First-principles data

LiSrBi in P63/mmc, No. 194
functional: r2SCAN+rVV10
average volume per atom: 29.1 Å³/atom

RbMnCrF6 in F-43m, No. 216
functional: DFT-PBE
average volume per atom: 15.1 Å³/atom

Cs2PtSe4 in C2/m, No. 12
functional: r2SCAN+rVV10
average volume per atom: 32.5 Å³/atom

FeNb2S4 in Pc
functional: r2SCAN+rVV10
average volume per atom: 17.1 Å³/atom

CoPtF6 in R-3
functional: r2SCAN+U
average volume per atom: 12.3 Å³/atom
measured: volume = 12.46 Å³/atom (diffraction)

La3Ni2Si2B12 in I4/mmm, No. 139
functional: DFT (r2SCAN)
average volume per atom: 11.8 Å³/atom

perovskite YTiO3 in Pnma, No. 62
functional: r2SCAN+U
average volume per atom: 11.6 Å³/atom
measured: volume = 11.55 Å³/atom (293 K, diffraction)

Zr13Co8Au6Sn13 in R3, No. 146
functional: DFT (r2SCAN)
average volume per atom: 20.2 Å³/atom

CrMoF6 in R-3, No. 148
functional: DFT (r2SCAN)
average volume per atom: 12.8 Å³/atom

cubic Ca2Si
functional: DFT (r2SCAN)
average volume per atom: 30.6 Å³/atom

Cs6RbPdTe2 in P1, No. 1
functional: DFT-PBE
average volume per atom: 61.4 Å³/atom

Ca4SiSBr2 in Cccm, No. 66
functional: r2SCAN+rVV10
average volume per atom: 26.6 Å³/atom

KAsF6 in P63mc, No. 186
functional: DFT-PBE
average volume per atom: 27.2 Å³/atom
measured: KAsF6 (R-3): volume = 14.17 Å³/atom (291 K, diffraction)

CsBiTiS4 in P21, No. 4
functional: r2SCAN+rVV10
average volume per atom: 29.1 Å³/atom

LiMoO2 in C2/m
functional: r2SCAN+U
average volume per atom: 10.2 Å³/atom

NaCrCl3 in Pnma, No. 62
functional: r2SCAN+rVV10
average volume per atom: 21.1 Å³/atom